Simulation summary

PBE+U run on copper manganese chromium fluoride CuMnCrF6 (P-31c) finished: cell parameter a = 5.342 Å, unit-cell parameter c = 9.324 Å
PBE run on ordered Ge0.8Si0.2 (C2/m), -0.8% equibiaxial strain in (100) finished: cell parameter a = 13.36 Å, b = 4.004 Å, unit-cell parameter c = 9.797 Å, calculated density = 4.621 g/cm³, mean NN distance = 2.436 Å, minimum first-shell distance around Si = 2.375 Å
PBE run on B2 ZrRh finished: cell parameter a = 3.294 Å, calculated density = 9.020 g/cm³, mean NN distance = 2.853 Å [expt.: a = 3.255 Å (CsCl-type, high-temperature form)]
rVV10 run on Sn4C9Si3 (P3m1), P = 8 GPa finished: cell parameter a = 2.935 Å, unit-cell parameter c = 26.42 Å, calculated density = 5.622 g/cm³, mean NN distance = 1.860 Å, minimum first-shell distance around C = 1.537 Å, distance from C to its farthest first-shell neighbor = 2.188 Å
PBEsol run on manganese tin oxide MnSnO3 (R3c), -3% equibiaxial strain in (0001) finished: cell parameter a = 5.207 Å, unit-cell parameter c = 14.59 Å, calculated density = 6.446 g/cm³, mean NN distance = 2.036 Å, minimum first-shell distance around Sn = 2.043 Å, distance from Sn to its farthest first-shell neighbor = 2.125 Å
PBEsol run on orthorhombic BaTiO3 finished: cell parameter a = 3.961 Å, b = 5.684 Å, unit-cell parameter c = 5.707 Å, calculated density = 6.028 g/cm³, mean NN distance = 2.071 Å, shortest Ti–X distance (X any atom) = 1.867 Å [expt.: a = 3.99, b = 5.669, c = 5.682 Å (diffraction, on the paper's own axes); BaTiO3 (P4mm): density 6.02 g/cm³ (300 K)]
r2SCAN run on Ag2V3S6Te (P-62m), ε_[1-100] = -2.4%, uniaxial finished: cell parameter a = 5.439 Å, unit-cell parameter c = 8.077 Å, calculated density = 5.447 g/cm³, mean NN distance = 2.390 Å, minimum first-shell distance around Te = 2.641 Å, distance from Te to its farthest first-shell neighbor = 2.641 Å [expt.: unstrained Ag2V3S6Te (P-62m): a = 5.535, c = 8.025 Å (293 K, X-ray diffraction)]
PBEsol run on PtCoGeSi (Pm), +3% equibiaxial strain in (100) finished: cell parameter a = 5.208 Å, b = 3.533 Å, unit-cell parameter c = 6.190 Å, calculated density = 10.35 g/cm³, mean NN distance = 2.350 Å, minimum first-shell distance around Si = 2.289 Å
PBE run on GeBiSbS4 (I-4m2) finished: cell parameter a = 5.562 Å, unit-cell parameter c = 10.94 Å, calculated density = 5.215 g/cm³, mean NN distance = 2.754 Å
r2SCAN run on SnSiO4 (Pc) finished: cell parameter a = 5.520 Å, b = 8.013 Å, unit-cell parameter c = 4.254 Å, calculated density = 3.721 g/cm³, mean NN distance = 1.731 Å, angle β between the conventional lattice vectors a and c = 90.93 °
r2SCAN run on titanium rhenium germanide TiReGe (P-62m), ε_[11-20] = -1%, uniaxial finished: cell parameter a = 6.904 Å, unit-cell parameter c = 3.283 Å, calculated density = 11.35 g/cm³, mean NN distance = 2.545 Å, minimum first-shell distance around Re = 2.452 Å, distance from Re to its farthest first-shell neighbor = 2.569 Å
PBEsol run on PdNi6Cu2Sn3 (P-3m1), -1.5% biaxial strain in the (0001) plane finished: cell parameter a = 4.128 Å, unit-cell parameter c = 10.44 Å, calculated density = 10.15 g/cm³, mean NN distance = 2.510 Å, minimum first-shell distance around Cu = 2.502 Å, distance from Cu to its farthest first-shell neighbor = 2.599 Å
PBEsol run on Si3As4 (P31c), -3.6% biaxial strain in the (0001) plane finished: cell parameter a = 9.679 Å, unit-cell parameter c = 7.427 Å, calculated density = 4.232 g/cm³, mean NN distance = 2.350 Å, minimum first-shell distance around As = 2.340 Å, distance from As to its farthest first-shell neighbor = 2.428 Å
r2SCAN+D3(BJ) run on AlB3N4 (Imm2) finished: cell parameter a = 2.633 Å, b = 12.81 Å, unit-cell parameter c = 4.692 Å, calculated density = 2.423 g/cm³, mean NN distance = 1.496 Å, minimum first-shell distance around Al = 1.653 Å
r2SCAN run on ordered Zr0.75Hf0.25O2 (Pmm2), ε_[001] = +2%, uniaxial finished: cell parameter a = 3.586 Å, b = 7.169 Å, unit-cell parameter c = 5.317 Å, calculated density = 7.048 g/cm³, mean NN distance = 2.060 Å, minimum first-shell distance around O = 2.050 Å
PBE run on Pd2BiSb (P-6m2) finished: cell parameter a = 4.220 Å, unit-cell parameter c = 5.784 Å, calculated density = 10.12 g/cm³, mean NN distance = 2.817 Å
PBEsol run on strontium lead zirconium oxide Sr2PbZrO6 (P4/mmm) finished: cell parameter a = 4.185 Å, unit-cell parameter c = 8.322 Å, calculated density = 6.490 g/cm³, mean NN distance = 2.246 Å, minimum first-shell distance around O = 2.039 Å, distance from O to its farthest first-shell neighbor = 2.121 Å
PBE run on TiSiC2 (P63mc) finished: cell parameter a = 3.193 Å, unit-cell parameter c = 10.72 Å, calculated density = 3.507 g/cm³, mean NN distance = 1.940 Å
PBE run on In2GaAlS6 (P-6m2), at 1.5 GPa finished: cell parameter a = 3.971 Å, unit-cell parameter c = 15.40 Å, calculated density = 4.095 g/cm³, mean NN distance = 2.444 Å, minimum first-shell distance around In = 2.666 Å, distance from In to its farthest first-shell neighbor = 2.672 Å
PBE run on ordered In0.5Ga0.5Se0.5Te0.5 (Fmmm), ε_[100] = +3.6%, uniaxial finished: cell parameter a = 6.880 Å, b = 11.68 Å, unit-cell parameter c = 11.87 Å, calculated density = 5.445 g/cm³, mean NN distance = 2.774 Å, minimum first-shell distance around Ga = 2.480 Å
PBE run on Sr2BiAsO6 (I4/m) finished: cell parameter a = 5.793 Å, unit-cell parameter c = 8.396 Å, calculated density = 6.543 g/cm³, mean NN distance = 2.075 Å, minimum first-shell distance around O = 1.884 Å, distance from O to its farthest first-shell neighbor = 1.896 Å
PBEsol run on ordered Mg0.125Hg0.375Zn0.5S (Pm) finished: cell parameter a = 6.840 Å, b = 3.933 Å, unit-cell parameter c = 13.00 Å, calculated density = 5.434 g/cm³, mean NN distance = 2.377 Å, angle β between the conventional lattice vectors a and c = 90.33 °
PBE run on iron germanide Fe7Ge4 (P-6m2) finished: cell parameter a = 4.064 Å, unit-cell parameter c = 9.945 Å, calculated density = 7.956 g/cm³, mean NN distance = 2.392 Å
PBEsol run on yttrium tantalum oxide YTaO4 (P-4m2), P = 7.5 GPa finished: cell parameter a = 3.515 Å, unit-cell parameter c = 5.242 Å, calculated density = 8.561 g/cm³, mean NN distance = 2.087 Å, minimum first-shell distance around O = 2.014 Å, distance from O to its farthest first-shell neighbor = 2.514 Å [expt.: YTaO4 (phase not stated) at ambient pressure: density 7.5 g/cm³ (Nb-activated phosphor)]